Computed values

crystal & symmetry & system & observed & method & computed E$_{g}$^dir [eV] \\
\hline
ordered Al$_{0.5}$Ga$_{0.5}$N & R3m & - & - & HSE06@PBE & 3.802 \\
lithium zinc sulfide Li$_{6}$ZnS$_{4}$ & P6$_{3}$mc & - & - & PBEsol & 2.885 \\
ZnS (zinc sulfide) & P6$_{3}$/mmc & - & ZnS (sphalerite, F-43m): band gap = 3.8 eV (p-type) & r2SCAN & 2.378 \\
cubic SrTiO3 & Pm-3m & +1.5% uniaxial strain along [111] & unstrained SrTiO3 (perovskite, Pm-3m): smallest direct gap = 3.75 eV (ellipsometry) & WC & 2.060 \\
potassium lanthanum hafnium oxide KLaHf$_{2}$O$_{6}$ & Amm2 & - & - & PBE0@PBE & 6.444 \\
ordered Mg$_{0.5}$Zn$_{0.5}$O & P3m1 & - & Mg0.5Zn0.5O (alloy, P63mc): band gap = 4.5 eV (film) & mBJ & 3.344 \\
ordered Sn$_{0.0625}$Ge$_{0.0625}$Si$_{0.875}$ & P$\bar{4}$2m & - & - & HSE06@PBE & 0.873 \\
CuBiSCl$_{2}$ & Cmcm & - & band gap = 1.44 eV (polycrystal, optical transmission) & PBE+D3 & 0.614 \\
Zn5S4Te & I-4m2 & +1.5% biaxial strain in the (001) plane & - & HSE06 & 2.352 \\
ordered AlAs$_{0.5}$P$_{0.5}$ & P$\bar{4}$m2 & - & - & PBE0 & 2.881 \\
cryolite-type sodium yttrium chloride & - & - & - & SCAN & 5.809 \\
gallium aluminum antimonide GaAl$_{2}$Sb$_{3}$ & Imm2 & - & - & HSE06@PBE & 1.602 \\